Simulation summary

| Formula | Space group | lab value | Method | Calculated band gap [eV] |
|---|---|---|---|---|
| MgRu2Sn | P4/mmm | - | HSE06 | 0.00 |
| BaMg2Zn9 | R-3m | - | r²SCAN | 0.00 |
| SrScPt2Cu | I-4m2 | - | r²SCAN | 0.00 |
| Sr2MnPdO6 | R-3m | - | HSE06 | 2.01 |
| YSc2Se4 | Cmcm | - | r²SCAN | 0.00 |
| InGeS3 | C2/m | - | r2SCAN+rVV10 | 0.92 |
| BiCdFeO4 | Cmcm | - | HSE06 | 2.87 |
| NiCrSe4 | P2/m | - | HSE06 | 0.00 |
| LaNiRhB2C | I-4m2 | - | r²SCAN | 0.00 |
| C26H28CoN6O8 | P-1 | - | HSE06 | 3.31 |
| Zr3PdPt2ZnIn2 | Amm2 | - | r²SCAN | 0.00 |
| Cs2LiAlBr6 | Fm-3m | - | HSE06 | 3.60 |
| Ca3V5O12 | C2/c | - | HSE06 | 2.11 |
| Rb3OF | C2/c | - | HSE06 | 1.54 |
| NaScVBr6 | P-31c | - | HSE06 | 3.15 |
| MnGa2I2Br6 | C2/m | - | r2SCAN+U+rVV10 | 2.95 |
| Ag4ZrF10 | I4/m | - | HSE06 | 0.34 |
| FrTl4F5 | C2/m | - | HSE06 | 4.03 |
| Cu3MnSe2S2 | Cmm2 | - | r²SCAN | 0.12 |
| KNaSnF6 | Pna21 | - | r²SCAN | 6.42 |
| HfRhAu2 | P4/nmm | - | r²SCAN | 0.00 |
| gamma-gallium selenide | R3m | band gap 2.1 eV (Photoluminescence) | GW (G₀W₀@r2SCAN) | 2.21 |
| Tl2OsCl6 | I4/mmm | - | HSE06 | 1.46 |
| CsNaLaF5 | C2/c | - | r²SCAN | 6.80 |